We ran hybrid DFT (HSE06) on rutile-type magnesium hydride and found that its a is 4.488 angstrom and its unit-cell edge length c is 2.998 angstrom. As measured, MgH2 (P42/mnm) has a = 4.518, c = 3.021 Å (rutile, powder, synchrotron XRD). When corundum-type Ta$_{2}$Mg$_{4}$O$_{9}$ (space group No. 165) is calculated with hybrid DFT (HSE06), the a is 5.155 angstrom and the unit-cell edge length c is 14.029 angstrom. In experiments on Ta2Mg4O9 (P-3c1), a = 5.161, c = 14.043 Å. When IrNb$_{3}$ (space group No. 223) is calculated with AM05, the a is 5.103 angstrom. When it is measured, a = 5.133 Å (A15). We ran DFT (PBE) on Pd$_{3}$Gd (space group No. 221) and found that its a is 4.149 angstrom. When Pd3Gd (Pm-3m) is measured, a = 4.092 Å (cubic AuCu3 type, 300 K, powder X-ray diffraction).